Compound & Symmetry & System & Functional & Remark & Result & measured \\
\hline
Y$_2$AuMg & Fm$\bar{3}$m, #225 & at the lattice parameters of Y$_2$AuZn & PET-MAD-S 1.6 (machine-learned potential) & - & bulk modulus 81 GPa & - \\
Ga$_3$B$_3$As$_4$Bi$_2$ & P3m1, #156 & - & PET-OMAD-S (machine-learned potential) & - & formation energy 0.19 eV/atom & - \\
ScPdSn$_2$ & P4/nmm, #129 & - & optPBE-vdW & doubtful: it includes the strain energy of another functional's geometry & formation energy -0.55 eV/atom & - \\
Mg$_2$Sc$_2$O$_5$ & P6$_3$/mmc, #194 & - & SevenNet-l3i5 (machine-learned potential) & - & elastic constant C$_{44}$ 51.78 GPa; ν (Hill average) 0.327; longitudinal wave velocity of the polycrystalline aggregate 8.135 km/s; speed of sound (shear waves, polycrystal) 4.125 km/s; Debye temperature (elastic) 592.7 K & - \\
BaAgPTe4 & I-4 & - & DFT (PBEsol) & - & harmonic mean of the directional hole effective masses 0.399 mₑ & - \\
SrRuCoO6 & P312 & - & DFT (PBEsol) & - & total magnetic moment per atom 0.11 μB per atom & - \\
YAgTeSe & P2/m, #10 & - & PET-MAD-S 1.6 (machine-learned potential) & - & Voigt–Reuss–Hill shear modulus 16.86 GPa; aggregate Young's modulus Y (VRH) 45.20 GPa; ν (Hill average) 0.341; longitudinal wave velocity of the polycrystalline aggregate 3.349 km/s; speed of sound (shear waves, polycrystal) 1.647 km/s; Debye temperature (elastic) 183.7 K & - \\
K$_8$AgAuBr$_6$ & Immm, #71 & - & HSE06 hybrid DFT & - & calculated band gap E$_g$ 2.66 eV & - \\
BaF6Nb & Fm-3m, no. 225 & on the lattice of SrNbF6 & PBEsol+DMFT & - & largest long-lived d-shell local moment in the paramagnetic state 0.904 μB; maximum instantaneous local moment of a d shell 1.285 μB & - \\
Mo$_4$CrMn$_3$ & P4/mmm, #123 & - & DFT-LDA & - & total magnetic moment per atom 0.33 μB per atom & - \\
YFeB & P4/nmm, #129 & (001)-plane biaxial strain: +1% & MACE-MPA-0 (machine-learned potential) & - & E(ε) − E(0) 1.331 meV atom⁻¹; ⟨σ$_∥$⟩ (tension positive) 1.342 GPa & - \\
Ag$_3$SO$_4$F & P$\bar{4}$3m, #215 & - & DFT (PBEsol) & - & calculated band gap E$_g$ 0.61 eV & - \\
Ca$_2$SnO$_4$ & Pbam, #55 & (100)-plane biaxial strain: +3% & HSE06 hybrid DFT & - & average volume per atom 13.6 Å³ per atom & unstrained Ca2SnO4 (Pbam): volume 13.02 Å³/atom (diffraction) \\
Ca$_2$RuCuO$_6$ & R3, #146 & - & DFT (PBEsol) & doubtful & largest atomic spin magnetic moment 1.120 μB & - \\
TiHfSn$_2$S$_8$ & P2/m, #10 & - & BEEF-vdW & doubtful: it includes the strain energy of another functional's geometry & formation energy -0.89 eV/atom & - \\
Al6Si5 & R-3c & +1% uniaxial strain along [0001] & QSGW & - & calculated E$_g$^dir 1.297 eV & - \\
B2 CoGa & Pm$\bar{3}$m, #221 & [001] axis strained uniaxially by +1.2% & HISS & - & calculated band gap E$_g$ 0.00 eV & - \\
Pb2SnZnSe4 & Pm & - & r2SCAN meta-GGA & - & theoretical density 5.832 g/cm^3; mean nearest-neighbor separation 2.673 Å; a-axis length 6.221 Å; lattice constant b 4.167 Å; unit cell dimension c 10.07 Å; conventional unit cell angle β 94.42 degrees & - \\
Zr2ZnAl & Pmmm & - & r2SCAN meta-GGA & - & formation energy -0.39 eV/atom & - \\
Ta2CoAg & Pmm2 & - & r2SCAN meta-GGA & - & near-Fermi-level density of states (DOS, window half-width ≈ 0.2 eV) 0.648 states/eV per atom; mean carrier speed at the Fermi energy 4.323 10⁵ m/s; DOS spin polarization near E$_F$ 4.24 %; largest atomic spin magnetic moment 1.657 μB & - \\
TiTaO4 & P2/c & - & r2SCAN meta-GGA & - & average volume per atom 11.2 Å³ per atom & - \\
NiAg7 & I4/mmm & - & r2SCAN meta-GGA & - & formation energy 0.11 eV/atom & - \\
V3PtB4 & Pmmm & +3% biaxial strain in the (001) plane & DFT-LDA & - & near-Fermi-level density of states (DOS, window half-width ≈ 0.2 eV) 0.764 states/eV per atom & - \\
Ca2NiCd3Ga4 & P-4m2 & on the lattice of Ca2NiAu3Ga4 & rVV10 & doubtful & near-Fermi-level density of states (DOS, window half-width ≈ 0.2 eV) 0.501 states/eV per atom & - \\